Calculated properties

Task: estimate the r2SCAN result for Ti<sub>6</sub>Cr<sub>6</sub>Ge<sub>3</sub>SiSb<sub>2</sub> (space group P31m, #157).
Answer: largest site-resolved magnetic moment 2.60 μ_B, saturation magnetization 0.44 T, magnitude of the spin polarization at the Fermi level 18 % and energy of the lowest non-ferromagnetic order relative to the ferromagnetic state 134 meV per magnetic atom

In experiments on Co3(PO4)2 (P21/c), the ordered moment is 3.77 μB (single crystal, for Co, 4.2 K, single-crystal neutron diffraction).
Q: What does r2SCAN+U give for farringtonite-type Co<sub>3</sub>(PO<sub>4</sub>)<sub>2</sub>?
A: The largest site-resolved magnetic moment is 2.65 μ_B, the saturation magnetization is 0.00 T and the energy of the lowest non-ferromagnetic order relative to the ferromagnetic state is -6 meV per magnetic atom.

Q: What does HSE06 give for K<sub>9</sub>Co<sub>7</sub>O<sub>16</sub> (space group P2, #3)?
A: The largest site-resolved magnetic moment is 2.99 μ_B and the saturation magnetization is 0.13 T.

Task: estimate the r2SCAN+U result for Na<sub>5</sub>Co<sub>4</sub>O<sub>9</sub> (space group C2/m, #12) (remark: the magnetic order is undecided).
Answer: largest site-resolved magnetic moment 0.74 μ_B, saturation magnetization 0.07 T and energy of the lowest non-ferromagnetic order relative to the ferromagnetic state -1 meV per magnetic atom

In experiments on CrSbS3 (Pnma), the ordered moment is 2.37 μB (for Cr, neutron powder diffraction).
Q: What does r2SCAN give for CrSbS3 (space group Pnma)?
A: The largest site-resolved magnetic moment is 2.76 μ_B, the saturation magnetization is 0.33 T and the energy of the lowest non-ferromagnetic order relative to the ferromagnetic state is 1 meV per magnetic atom.

Q: What does r2SCAN give for Au<sub>3</sub>B<sub>7</sub>O<sub>13</sub>Cl (space group F-43c, #219)?
A: The largest site-resolved magnetic moment is 0.55 μ_B, the saturation magnetization is 0.00 T and the energy of the lowest non-ferromagnetic order relative to the ferromagnetic state is -25 meV per magnetic atom.

Task: estimate the r2SCAN result for LiSr<sub>2</sub>FeN<sub>2</sub> (space group P4<sub>2</sub>/mnm, #136).
Answer: largest site-resolved magnetic moment 2.44 μ_B, saturation magnetization 0.00 T and energy of the lowest non-ferromagnetic order relative to the ferromagnetic state -3 meV per magnetic atom

Q: What does r2SCAN+rVV10 give for La2V5Sb3 (space group Amm2) (remark: the magnetic order is undecided)?
A: The largest site-resolved magnetic moment is 1.99 μ_B, the saturation magnetization is 0.05 T, the magnitude of the spin polarization at the Fermi level is 9 % and the energy of the lowest non-ferromagnetic order relative to the ferromagnetic state is -2 meV per magnetic atom.

Experiment gives Mn2N (orthorhombic, Pbcn) an ordered moment of 1.6 μB (for Mn, 120 K).
Q: What does r2SCAN give for Mn<sub>2</sub>N (space group P4<sub>2</sub>/mnm, #136)?
A: The largest site-resolved magnetic moment is 3.24 μ_B, the saturation magnetization is 0.00 T, the magnitude of the spin polarization at the Fermi level is 0.00 % and the energy of the lowest non-ferromagnetic order relative to the ferromagnetic state is -243.6 meV per magnetic atom.

Q: What does r2SCAN give for Ca2Au2O3 (space group Pmm2) (remark: the magnetic order is undecided)?
A: The largest site-resolved magnetic moment is 0.14 μ_B.

Q: What does HSE06 give for Li<sub>8</sub>Mn<sub>3</sub>Ge<sub>4</sub>O<sub>15</sub> (space group Cm, #8) (remark: the magnetic order is undecided)?
A: The largest site-resolved magnetic moment is 3.92 μ_B, the saturation magnetization is 0.17 T and the energy of the lowest non-ferromagnetic order relative to the ferromagnetic state is -167 meV per magnetic atom.

Task: estimate the r2SCAN+U result for BaFe6As4O20 (space group Pm) (remark: the magnetic order is undecided).
Answer: largest site-resolved magnetic moment 3.88 μ_B, saturation magnetization 0.24 T and energy of the lowest non-ferromagnetic order relative to the ferromagnetic state -171 meV per magnetic atom

Q: What does r2SCAN+rVV10 give for Co<sub>2</sub>NbTe<sub>6</sub> (space group P6<sub>3</sub>/mmc, #194) (remark: the magnetic order is undecided)?
A: The largest site-resolved magnetic moment is 0.48 μ_B, the saturation magnetization is 0.00 T, the magnitude of the spin polarization at the Fermi level is 0.00 % and the energy of the lowest non-ferromagnetic order relative to the ferromagnetic state is 0.0 meV per magnetic atom.

Q: What does r2SCAN+rVV10 give for NiHfSe<sub>4</sub> (space group P2/m, #10)?
A: The largest site-resolved magnetic moment is 1.10 μ_B, the saturation magnetization is 0.02 T and the magnitude of the spin polarization at the Fermi level is 16 %.

Q: What does r2SCAN give for DyFe4Al8 (space group I4/mmm) (remark: 4f moments left out)?
A: The largest site-resolved magnetic moment is 1.99 μ_B, the saturation magnetization is 0.43 T, the magnitude of the spin polarization at the Fermi level is 46 % and the energy of the lowest non-ferromagnetic order relative to the ferromagnetic state is 5 meV per magnetic atom.

Q: What does r2SCAN+U+rVV10 give for KV<sub>2</sub>I<sub>6</sub> (space group C2/m, #12) (remark: the magnetic order is undecided)?
A: The largest site-resolved magnetic moment is 2.64 μ_B, the saturation magnetization is 0.17 T and the energy of the lowest non-ferromagnetic order relative to the ferromagnetic state is 0.0 meV per magnetic atom.